First-principles data

6H-Ta$_2$Ba$_4$O$_9$ (space group P6$_3$/m) / r²SCANh / formation energy: -3.24 eV/atom
Sr2Zn3Ge (space group Cm), wavelength: 1000, thickness: 10 / r²SCAN, from the optical spectrum / plasma energy of the free electrons: 3.35 eV
Zr3PbN (space group Cmcm), (010) surface / r2SCAN / work function: 4.30 eV
monoclinic MoY$_2$O$_6$ / HSE06 / theoretical least direct gap: 3.67 eV / theoretical band gap with spin-orbit coupling: 3.64 eV / density: 5.36 g/cm³ / energy above competing phases: -8 meV/atom
Al$_2$ZnHf (space group Cmcm) / r2SCAN / bulk modulus: 112 GPa
Pd$_6$Ca$_2$P$_3$ (space group P$\bar{6}$2m) / r2SCAN / magnetic moment: 0.00 μB/atom
KSi (space group I4$_1$/acd) / r2SCAN / volume: 30.1 Å³/atom [observed: KSi (P-43n): volume 31.40 Å³/atom (293 K, diffraction)]
alpha-Al$_{11}$La$_3$ / r2SCAN / theoretical band gap: 0.00 eV